Simulation summary

NbAs [I41md], on the lattice of NbP by DFT (r2SCAN) => shear modulus (Hill average) 111.1 GPa, Young's modulus (Hill average) 291.3 GPa, elastic constant C11 401.0 GPa, elastic constant C12 229.8 GPa, elastic constant C13 193.6 GPa, elastic constant C33 310.4 GPa
Zr₅C₂N₃ [I4/mmm] by DFT-PBE => volume 12.5 Å³/atom
BiNbSi2 [P63mc] by r²SCAN+D3(BJ)-ATM => density of states within about 0.2 eV of the Fermi level 0.423 states/eV per atom
Al₂PSb [R3m], at 0.5 GPa by PBE+D3 => lowest optical phonon at the zone centre (negative if imaginary) 71.13 cm⁻¹
YScSb₄ [Amm2], -3.6% biaxial strain in the (100) plane by optB88-vdW => density of states within about 0.2 eV of the Fermi level 0.587 states/eV per atom, energy relative to the unstrained cell 6.470 meV/atom, mean in-plane stress, positive in tension -0.060 GPa
zinc-blende AlAs [F-43m], +0.75% biaxial strain in the (001) plane by GW (G0W0@LDA) => computed band gap 1.82 eV; vs experiment: unstrained AlAs (F-43m): band gap = 2.16 eV
V₂TaNbO₈ [C2/m], -3% uniaxial strain along [100] by DFT-PBE => density of states within about 0.4 eV of the Fermi level 0.523 states/eV per atom, spin polarisation near the Fermi level 88.41 %, largest spin moment on one atom 1.682 μB, energy relative to the unstrained cell 4.390 meV/atom, uniaxial stress, positive in tension -3.838 GPa
SrTl [Pm-3m], +2.4% biaxial strain in the (001) plane by DFT (r2SCAN) (remark: doubtful) => energy relative to the unstrained cell 6.843 meV/atom